First-principles data

GeSb2Te4 (R3m), tungsten substituting for antimony (site 2 of 2), 1/8 substitution / r2SCAN+rVV10 / total spin magnetic moment of the cell 3 μB / maximum local spin moment 1.985 μB
MnS2, freestanding sheet / HISS / ionization potential 6.31 eV
Heusler SnPd2Er / SevenNet-l3i5 (machine-learned potential) / average volume per atom 19.3 Å3/atom [experiment: volume = 18.67 Å³/atom (diffraction)]
KCdCO3F (P-6c2), neutral Cd vacancy, 42-atom cell / DFT-PBEsol / maximum local spin moment 0.137 μB
Ti2TaNi2Al5 (P4/mbm), (100) surface, 4.3 Å film / DFT-r2SCAN / mean nearest-neighbour (NN) spacing 2.437 Å / extent of the slab's atomic coordinates along the surface normal 3.554 Å / smallest interatomic separation 2.214 Å
Ge5S2Se2Te(010) surface (Cm), thickness t = 7.8 Å / SG4 / electron affinity χ 3.96 eV
ordered InP0.875As0.125 (Pmmm), neutral interstitial lithium, 32-site supercell, all Δμ = 0 relative to the elemental phases / DFT-HSE06 (remark: doubtful: it includes the strain energy of another functional's geometry) / ΔEf -0.85 eV
MgCa5(11-20) surface (P-6m2), thickness t = 7.6 Å / PET-OMAD-S (machine-learned potential) / γ_surf 0.45 J/m²
Zn2EuSb2 (P-3m1), indium substituting for zinc, -2% biaxial strain in the (0001) plane (indexed on the ordered cell), 1 in 12 / DFT-HSE06 / near-Fermi-level density of states (DOS, window half-width ≈ 0.4 eV) 0.125 states/eV per atom / spin polarisation in the vicinity of the Fermi level 27.69 % / total spin magnetic moment of the cell 42.45 μB / maximum local spin moment 6.938 μB
Ga3Pd2Y2 (C2/m) / DFT (LDA) / near-Fermi-level density of states (DOS, window half-width ≈ 0.4 eV) 0.585 states/eV per atom
Ca2LaSe3 (P-3m1), S substituting for Se (next to 3 Ca and 3 La), 1 in 12 / AM05 (remark: doubtful: it includes the strain energy of another functional's geometry) / substitution energy E_sub -0.26 eV
In4Se3S (Imm2), neutral S-on-Se antisite (site 1 of 3), 32-atom cell, from the pure elements / HSE06+D3(BJ) (remark: doubtful: it includes the strain energy of another functional's geometry) / ΔEf -0.14 eV
GaPd2Mg (Fm-3m), neutral gallium vacancy defect, 32 atoms per supercell / DFT-r2SCAN / near-Fermi-level density of states (DOS, window half-width ≈ 0.4 eV) 0.401 states/eV per atom
Pd7Ag (Fm-3m), neutral Ag vacancy, 32-atom cell / DFT-PBEsol / near-Fermi-level density of states (DOS, window half-width ≈ 0.4 eV) 1.381 states/eV per atom
TiRb2BrI5 (I4mm), neutral iodine on the bromine site, 36 atoms per supercell / DFT-PBEsol / computed largest energy gap near the Fermi level 0.647 eV / computed electronic gap between occupied and empty levels 0.647 eV
Ni2AuSn4 (R-3m), (10-11) surface, 10.9 Å film / DFT-r2SCAN / computed electronic band gap 0.00 eV
Sr3Pd4Sb4 (Immm), neutral Sr vacancy (12-fold site), 33-atom cell, from the pure elements / r2SCAN+SOC (remark: doubtful: it includes the strain energy of another functional's geometry) / ΔEf 3.86 eV
ZrSe3 (P2_1/m), tungsten substituting for zirconium, 1/12 substitution / SCAN+rVV10 (remark: doubtful: the k-mesh, or the interpolation on it, may be too coarse) / substitution energy E_sub 4.47 eV
SnZr2HfSe8 (P-3m1), neutral tin on the hafnium site, 48-site supercell, all Δμ = 0 relative to the elemental phases / PET-OMat-S+D3(BJ) (machine-learned potential) / ΔEf 3.33 eV
CuPdSc(100) surface (Cmcm), thickness t = 8.5 Å / r2SCAN+D3(BJ)-ATM / workfunction 4.13 eV
ZrGeO4 (I4_1/amd) / MS0 (remark: doubtful: it includes the strain energy of another functional's geometry) / heat of formation -2.78 eV/atom
Ti2Cr2C3N (R-3m), neutral Ti-on-Cr antisite, 32-atom cell, from the pure elements / r2SCAN+rVV10 (remark: doubtful: the cells may be in different spin or electronic states, so their differences needn't come from the stated change) / ΔEf -2.49 eV
ordered Zr0.8Ti0.2In(110) surface (P4/mmm), thickness t = 6.5 Å / PET-OMAD-S (machine-learned potential) / γ_surf 1.35 J/m²
V5MnFe4 (P4/mmm), (110) surface, 6.0 Å film / DFT-PBEsol / workfunction 4.76 eV